First-principles data

We ran DFT-r2SCAN on YbPb in #123 and found that its D_calc is 11.15 g/cc, its ⟨dNN⟩ is 3.366 angstrom and its shortest interatomic distance d_min is 3.366 angstrom.
When HfTi5Rh8In2 in P2/m is calculated with DFT-r2SCAN, the D_calc is 9.854 g/cc, the ⟨dNN⟩ is 2.648 angstrom, the mean Hf–neighbor distance (8 nearest neighbors) is 2.738 angstrom and the mean Ti–neighbor distance (8 nearest neighbors) is 2.712 angstrom.
We ran DFT-PBEsol on NaAgTa₂N₄ in #82 and found that its D_calc is 7.686 g/cc, its ⟨dNN⟩ is 2.046 angstrom, its a-axis length is 5.102 angstrom, its cell length c is 9.109 angstrom, its mean Na–neighbor distance (4 nearest neighbors) is 2.383 angstrom and its mean Ag–neighbor distance (4 nearest neighbors) is 2.345 angstrom.
When Ru8CoRhNi6 in Cm is calculated with DFT-r2SCAN, the D_calc is 11.08 g/cc, the ⟨dNN⟩ is 2.543 angstrom, the a-axis length is 5.274 angstrom, the lattice constant b is 16.43 angstrom, the cell length c is 5.273 angstrom and the β (conventional cell) is 119.8 °.
When KRb2Tl3I6 in C2/m is calculated with DFT-r2SCAN, the D_calc is 4.731 g/cc, the ⟨dNN⟩ is 3.556 angstrom, the a-axis length is 8.798 angstrom, the lattice constant b is 15.23 angstrom, the cell length c is 8.805 angstrom and the β (conventional cell) is 109.4 °.
When AgRa₂ReS₆ in #225 is calculated with DFT-r2SCAN, the D_calc is 6.444 g/cc, the ⟨dNN⟩ is 2.609 angstrom, the a-axis length is 9.890 angstrom and the avg. NN distance (S) is 2.358 angstrom.
We ran DFT-PBEsol on CoCrO4 in Cmcm and found that its D_calc is 4.650 g/cc, its ⟨dNN⟩ is 1.709 angstrom, its a-axis length is 5.393 angstrom, its lattice constant b is 7.918 angstrom, its cell length c is 5.852 angstrom and its mean Co–neighbor distance (6 nearest neighbors) is 1.904 angstrom. In the lab, CoCrO4 (Cmcm) shows a = 5.524, b = 8.308 Å (powder, X-ray diffraction, on the paper's own axes). In the lab, CoCrO4 (phase not stated) shows a density of 4 g/cm³ (298 K).
We ran DFT-r2SCAN on La₃AlTl₃Sn₂ in #8 and found that its D_calc is 8.033 g/cc, its ⟨dNN⟩ is 2.978 angstrom, its a-axis length is 12.39 angstrom, its lattice constant b is 4.702 angstrom, its cell length c is 9.367 angstrom and its β (conventional cell) is 101.3 °.
When Ir₂Sb₂SeS in #4 is calculated with DFT-HSE06, the D_calc is 10.73 g/cc, the ⟨dNN⟩ is 2.505 angstrom, the a-axis length is 6.114 angstrom, the lattice constant b is 6.115 angstrom, the cell length c is 6.116 angstrom and the β (conventional cell) is 90.70 °.
We ran DFT-r2SCAN on SnPb₅S₃TeSe₂ in #8 and found that its D_calc is 7.365 g/cc, its ⟨dNN⟩ is 2.921 angstrom, its a-axis length is 22.51 angstrom, its lattice constant b is 4.314 angstrom, its cell length c is 7.550 angstrom and its β (conventional cell) is 109.1 °.
When Sc₈Se₃S₃ in #12 is calculated with DFT-r2SCAN, the D_calc is 3.961 g/cc, the ⟨dNN⟩ is 2.576 angstrom, the a-axis length is 12.81 angstrom, the lattice constant b is 7.472 angstrom, the cell length c is 7.428 angstrom and the β (conventional cell) is 125.2 °.
We ran DFT-HSE06 on Sr₆AlGa₃As₈ in #1 and found that its D_calc is 4.634 g/cc, its ⟨dNN⟩ is 2.684 angstrom, its a-axis length is 6.834 angstrom, its lattice constant b is 8.584 angstrom, its cell length c is 8.586 angstrom and its mean Ga–neighbor distance (4 nearest neighbors) is 2.511 angstrom.
We ran DFT-HSE06 on Cs₂SnBrClI₂ in #12 and found that its D_calc is 3.911 g/cc, its ⟨dNN⟩ is 3.225 angstrom, its mean Cl–neighbor distance (2 nearest neighbors) is 2.810 angstrom and its mean Br–neighbor distance (2 nearest neighbors) is 2.935 angstrom.
We ran DFT-r2SCAN on Cu₅AgO₂ in #8 and found that its D_calc is 8.085 g/cc, its ⟨dNN⟩ is 2.011 angstrom, its a-axis length is 4.826 angstrom, its lattice constant b is 8.333 angstrom, its cell length c is 4.766 angstrom and its β (conventional cell) is 101.3 °.
When W₄AlIn₃O₁₆ in #2 is calculated with DFT-r2SCAN, the D_calc is 8.091 g/cc, the ⟨dNN⟩ is 1.967 angstrom, the a-axis length is 6.325 angstrom, the lattice constant b is 7.342 angstrom, the cell length c is 7.355 angstrom and the mean Al–neighbor distance (6 nearest neighbors) is 1.990 angstrom.
We ran DFT-r2SCAN on Ti9Al3CN2 in P-3m1 and found that its D_calc is 4.322 g/cc, its ⟨dNN⟩ is 2.234 angstrom, its a-axis length is 5.846 angstrom, its cell length c is 7.163 angstrom, its mean N–neighbor distance (6 nearest neighbors) is 2.061 angstrom and its mean C–neighbor distance (6 nearest neighbors) is 2.080 angstrom.